formula	space group	case	theory	remark	result	expt.
TaWN	P3m1	-	r2SCAN	-	density of states within about 0.2 eV of the Fermi level 0.576 states/eV per atom; mean Fermi velocity 6.278 10⁵ m/s; shear modulus (Hill average) 45.86 GPa; Young's modulus (Hill average) 131.3 GPa; elastic constant C11 412.6 GPa; elastic constant C12 220.6 GPa	-
L12 ScAl₃	-	in the ScGa₃ lattice	PBE	-	density of states within about 0.2 eV of the Fermi level 0.348 states/eV per atom	-
C1 Y2	R3̄m	under 6 GPa pressure	PW91	-	density of states within about 0.2 eV of the Fermi level 0.917 states/eV per atom; mean Fermi velocity 2.310 10⁵ m/s	-
O2 Pt1 Sn1	R3̄m	-	WC	-	density of states within about 0.2 eV of the Fermi level 0.453 states/eV per atom; mean Fermi velocity 4.170 10⁵ m/s	-
B1 Mo1	P6̄m2	in the MoC lattice	PBE	-	density of states within about 0.2 eV of the Fermi level 0.822 states/eV per atom; mean Fermi velocity 4.596 10⁵ m/s	-
Al1 Ni1 Ru1 Ta1	P4mm	-	LDA	-	density of states within about 0.2 eV of the Fermi level 0.839 states/eV per atom; mean Fermi velocity 3.412 10⁵ m/s	-
Ga1 Hg1 O2	P6₃/mmc	-	PBEsol	-	density of states within about 0.2 eV of the Fermi level 0.446 states/eV per atom; shear modulus (Hill average) 41.02 GPa; Young's modulus (Hill average) 111.3 GPa; elastic constant C11 223.3 GPa; elastic constant C12 90.75 GPa; elastic constant C13 59.79 GPa	-
rocksalt TaC	-	under biaxial strain of +1% in the (001) plane	PBE	-	density of states within about 0.2 eV of the Fermi level 0.328 states/eV per atom; mean Fermi velocity 9.281 10⁵ m/s; Drude plasma energy (mean over directions) 8.069 eV; Drude plasma energy (in the basal plane) 8.060 eV; Drude plasma energy (along c) 8.087 eV; resistivity times mean free path, ρλ (mean over directions) 7.114 10⁻¹⁶ Ω m²	unstrained TaC (Fm-3m): plasma energy = 7.9 eV (fit to optical phase data)
F2 Hf1	I4/mmm	-	SCAN	-	density of states within about 0.2 eV of the Fermi level 0.533 states/eV per atom; mean Fermi velocity 3.726 10⁵ m/s	-
Au1 Ta1	P4/mmm	in the AuCu lattice	PBE	-	density of states within about 0.2 eV of the Fermi level 0.628 states/eV per atom; mean Fermi velocity 6.442 10⁵ m/s	-
WB2	R-3m	-	r2SCAN	-	density of states within about 0.2 eV of the Fermi level 0.289 states/eV per atom; Drude plasma energy (mean over directions) 6.813 eV; Drude plasma energy (in the basal plane) 6.133 eV; Drude plasma energy (along c) 8.003 eV; resistivity times mean free path, ρλ (mean over directions) 8.266 10⁻¹⁶ Ω m²; resistivity times mean free path, ρλ (in the basal plane) 9.541 10⁻¹⁶ Ω m²	-
Mo3ZrN4	P-6m2	-	optB88-vdW	-	density of states within about 0.2 eV of the Fermi level 0.481 states/eV per atom	-
alpha-Ti	P63/mmc	+1.6% biaxial strain in the (0001) plane	r2SCAN	-	density of states within about 0.2 eV of the Fermi level 0.913 states/eV per atom; mean Fermi velocity 3.171 10⁵ m/s; Drude plasma energy (mean over directions) 3.952 eV; Drude plasma energy (in the basal plane) 3.966 eV; Drude plasma energy (along c) 3.926 eV; resistivity times mean free path, ρλ (mean over directions) 11.85 10⁻¹⁶ Ω m²	unstrained Ti (P63/mmc): plasma energy = 2.52 eV (Drude fit by eye to infrared optical constants)
K	Im-3m	at 2 GPa	r2SCAN+rVV10	-	density of states within about 0.2 eV of the Fermi level 0.626 states/eV per atom; mean Fermi velocity 9.000 10⁵ m/s	-
WRu2Al	Fm-3m	-	r2SCAN	-	density of states within about 0.2 eV of the Fermi level 1.206 states/eV per atom; mean Fermi velocity 2.348 10⁵ m/s	-
3R-CaSi₂	R3̄m	under 1 GPa pressure	PBEsol	-	density of states within about 0.2 eV of the Fermi level 0.252 states/eV per atom; mean Fermi velocity 4.091 10⁵ m/s; Drude plasma energy (mean over directions) 2.453 eV; Drude plasma energy (along c) 2.930 eV; resistivity times mean free path, ρλ (mean over directions) 37.24 10⁻¹⁶ Ω m²; resistivity times mean free path, ρλ (in the basal plane) 38.59 10⁻¹⁶ Ω m²	-
B2 MgAu	Pm-3m	-	PBEsol	-	density of states within about 0.2 eV of the Fermi level 0.282 states/eV per atom; mean Fermi velocity 13.42 10⁵ m/s; shear modulus (Hill average) 31.97 GPa; Young's modulus (Hill average) 86.02 GPa; elastic constant C11 109.6 GPa; elastic constant C12 84.18 GPa	-
rocksalt ZrC	-	under biaxial strain of +2.25% in the (001) plane, other dimensions fixed	PBEsol	-	density of states within about 0.2 eV of the Fermi level 0.156 states/eV per atom; mean Fermi velocity 5.462 10⁵ m/s; Drude plasma energy (mean over directions) 3.169 eV; Drude plasma energy (in the basal plane) 3.194 eV; Drude plasma energy (along c) 3.119 eV; resistivity times mean free path, ρλ (mean over directions) 30.91 10⁻¹⁶ Ω m²	-
L12 Pt₃Sn	-	under 6 GPa pressure	optB88-vdW	-	density of states within about 0.2 eV of the Fermi level 0.320 states/eV per atom; mean Fermi velocity 3.005 10⁵ m/s	-
Au1 Ga2	Fm3̄m	in the AuAl₂ lattice	WC	-	density of states within about 0.2 eV of the Fermi level 0.287 states/eV per atom; mean Fermi velocity 11.44 10⁵ m/s	-
NiAs-type PtBi	P6₃/mmc	-	PBEsol	-	density of states within about 0.2 eV of the Fermi level 0.456 states/eV per atom; mean Fermi velocity 9.015 10⁵ m/s; shear modulus (Hill average) 33.11 GPa; Young's modulus (Hill average) 91.15 GPa; elastic constant C11 155.3 GPa; elastic constant C12 109.2 GPa	-
Ba2 N1	R3̄m	under biaxial strain of +1% in the (0001) plane	LDA	-	density of states within about 0.2 eV of the Fermi level 0.675 states/eV per atom; mean Fermi velocity 2.755 10⁵ m/s	-
antiperovskite La3AlN	Pm-3m	-	PBEsol	-	density of states within about 0.2 eV of the Fermi level 0.528 states/eV per atom; shear modulus (Hill average) 45.08 GPa; Young's modulus (Hill average) 111.8 GPa; elastic constant C11 145.8 GPa; elastic constant C12 34.32 GPa; elastic constant C44 39.10 GPa	-
Bi2 Ca1 Pb2	P3̄m1	-	LDA	doubtful	density of states within about 0.2 eV of the Fermi level 0.439 states/eV per atom	-
tetragonal LaC₂	I4/mmm	under biaxial strain of +2.4% in the (001) plane	WC	-	density of states within about 0.2 eV of the Fermi level 0.341 states/eV per atom; mean Fermi velocity 7.340 10⁵ m/s; energy relative to the unstrained cell 13.00 meV/atom; mean in-plane stress, positive in tension 4.862 GPa	-
WSi	Pm-3m	on the lattice of RuSi	revPBE	-	density of states within about 0.2 eV of the Fermi level 1.009 states/eV per atom; mean Fermi velocity 5.006 10⁵ m/s	-
delta-WC	-	under biaxial strain of +3% in the (0001) plane, other dimensions fixed	PBE	-	density of states within about 0.2 eV of the Fermi level 0.167 states/eV per atom; mean Fermi velocity 4.795 10⁵ m/s; Drude plasma energy (mean over directions) 3.091 eV; Drude plasma energy (in the basal plane) 3.288 eV; Drude plasma energy (along c) 2.656 eV; resistivity times mean free path, ρλ (mean over directions) 26.13 10⁻¹⁶ Ω m²	-
Cd2 Li1 P2	I4/mmm	-	LDA	-	density of states within about 0.2 eV of the Fermi level 0.385 states/eV per atom	-
N2 Si1 Ta1	P3m1	-	PBE	-	density of states within about 0.2 eV of the Fermi level 0.685 states/eV per atom; mean Fermi velocity 2.083 10⁵ m/s	-
Cu	Fm3̄m	under biaxial strain of +1.5% in the (001) plane	PBE	-	density of states within about 0.2 eV of the Fermi level 0.305 states/eV per atom; mean Fermi velocity 10.89 10⁵ m/s; Drude plasma energy (mean over directions) 8.906 eV; Drude plasma energy (in the basal plane) 8.916 eV; Drude plasma energy (along c) 8.886 eV; resistivity times mean free path, ρλ (mean over directions) 6.822 10⁻¹⁶ Ω m²	unstrained Cu (Fm-3m): plasma energy = 8.8 eV (Drude fit to optical data), plasma energy = 8.88 eV (Drude fit to measured dielectric function)
TiNbC2	P4/mmm	-	r2SCAN	-	density of states within about 0.2 eV of the Fermi level 0.303 states/eV per atom; mean Fermi velocity 6.675 10⁵ m/s	-
bcc Mo	-	-	PBEsol	-	density of states within about 0.2 eV of the Fermi level 0.601 states/eV per atom; mean Fermi velocity 8.260 10⁵ m/s; Drude plasma energy (mean over directions) 8.870 eV; resistivity times mean free path, ρλ (mean over directions) 5.811 10⁻¹⁶ Ω m²	plasma energy = 7.46 eV (Drude fit by eye to infrared optical constants); Mo (Im-3m): product of resistivity and mean free path = 7.7 10⁻¹⁶ Ω m² (film, 295 K, by Fuchs' model, Fuchs-Sondheimer fit of resistivity against thickness)